First-principles data

tetragonal BeP [I4/mmm] was studied in r2SCAN, where its volume per atom equals 15.4 Å^3/atom.
orthorhombic YMgNi [Cmcm] was studied in r2SCAN, where its volume per atom equals 21.2 Å^3/atom.
Within r2SCAN, cubic NaIrP [P2$_{1}$3] is found to have a volume per atom of 19.9 Å^3/atom.
cubic double perovskite Sr$_{2}$AlSbO$_{6}$ was studied in HSE06, where its volume per atom equals 11.7 Å^3/atom.
orthorhombic perovskite ScCrO$_{3}$ was studied in r2SCAN+U, where its volume per atom equals 10.0 Å^3/atom.
Within r2SCAN, orthorhombic Mg$_{3}$ZnO$_{4}$ [Pmn2$_{1}$] is found to have a volume per atom of 11.8 Å^3/atom.
Within r2SCAN+rVV10, SnIBr [Imma] is found to have a volume per atom of 38.3 Å^3/atom.
Within r2SCAN, Pd3CdTl2 [P6/mmm] (no spin) is found to have a volume per atom of 21.2 Å^3/atom.
When Na2BeF4 (P21/c) is measured, the volume is 12.51 Å³/atom (diffraction). Na2BeF4 [R-3] was studied in r2SCAN+rVV10, where its volume per atom equals 12.4 Å^3/atom.
Within HSE06, cubic LiBa$_{2}$CuH$_{6}$ [Fm$\bar{3}$m] is found to have a volume per atom of 12.4 Å^3/atom.
trigonal Li$_{2}$ZnO$_{2}$ [P$\bar{3}$m1] was studied in r2SCAN, where its volume per atom equals 8.6 Å^3/atom.
DyIr2Be3 [P6/mmm, hexagonal] was studied in r2SCAN, where its volume per atom equals 13.8 Å^3/atom.